wurtzite aluminum nitride, +2.4% [11$\bar{2}$0] uniaxial strain; GW (G0W0 from PBE); computed lowest direct band-gap energy E$_{dir}$ 5.295 eV; vs expt.: unstrained AlN (2H, P63mc): band gap 6.2 eV (300 K)
rhombohedral In$_{2}$GaAlSe$_{6}$ (R3, rhombohedral); SevenNet-0 (machine-learned potential); minimum optical phonon frequency ω$_{min}$ at the Γ point (imaginary modes negative) 33.80 cm⁻¹
cubic double perovskite Ba$_{2}$CaMoO$_{6}$; DFT (PBE); Voigt–Reuss–Hill shear modulus 60.17 GPa; Hill-averaged Young's modulus 152.9 GPa; stiffness matrix element C11 213.9 GPa; stiffness matrix element C12 59.60 GPa; stiffness matrix element C44 50.91 GPa
tetragonal CdMgZn$_{2}$Se$_{4}$ (P$\bar{4}$2m, tetragonal), +2.4% (110) biaxial strain; DFT (PBE) (remark: doubtful); total (electronic + ionic) dielectric constant 10.7
orthorhombic HInO$_{2}$ (Pmn2$_{1}$, orthorhombic), +1.5% [001] uniaxial strain; DFT (PBEsol); average volume per atom 10.0 Å3/atom; vs expt.: unstrained HInO2 (Pmn21): volume 9.80 Å³/atom (diffraction)
hexagonal manganese bismuth (P6$_{3}$/mmc, hexagonal), -2.25% (11$\bar{2}$0) biaxial strain; DFT-LDA; average volume per atom 19.8 Å3/atom
tetragonal aluminum niobate (P$\bar{4}$m2, tetragonal); HSEsol; computed bandgap energy 3.54 eV
tetragonal Li$_{2}$MnVO$_{5}$ (P4/nmm, tetragonal); PBE+U; average volume per atom 11.6 Å3/atom